First-principles data

Cs2CaSiO4 in I-4 by DFT-r2SCAN → volume 19.5 Å³/atom
BeO in Pbca by DFT-r2SCAN → volume 7.1 Å³/atom; vs experiment: BeO (P63mc): volume = 6.90 Å³/atom (diffraction)
C2 Mg1 O6 Ra1 in R-3m by DFT-r2SCAN → volume 12.6 Å³/atom
Cs1 Hg1 S3 Sc1 in Cmcm by r2SCAN+rVV10 → volume 26.3 Å³/atom
O6 Rh1 Sc3 in R-3 by r2SCAN+rVV10 → volume 11.6 Å³/atom
N2 Pt1 Sc2 in I4/mmm by DFT-r2SCAN → volume 12.4 Å³/atom
tetragonal BiOI in P4/nmm by r2SCAN+rVV10 → volume 24.5 Å³/atom; vs experiment: volume = 24.16 Å³/atom (diffraction)
O6 Re1 V1 in I4 by DFT-r2SCAN → volume 12.8 Å³/atom
B2 Ni2 Y1 in I4/mmm by DFT-PBE → volume 11.4 Å³/atom
Hf1 Se3 Zn1 in Cmc21 by HSE06+D3 → volume 23.4 Å³/atom
Ga2SbP in P-4m2 by DFT-HSE06 → volume 24.4 Å³/atom
Mg3 P8 Si6 in P4332 by r2SCAN+rVV10 → volume 20.9 Å³/atom
Li2Th(CN2)3 in P6322 by DFT-r2SCAN → volume 12.9 Å³/atom
Cl3 In1 Sr1 in Cmc21 by r2SCAN+rVV10 → volume 30.2 Å³/atom
Ag1 Br6 K2 P1 in Fm-3m by r2SCAN+rVV10 → volume 29.7 Å³/atom
In1 N3 Ti4 in P-6m2 by DFT-r2SCAN → volume 11.8 Å³/atom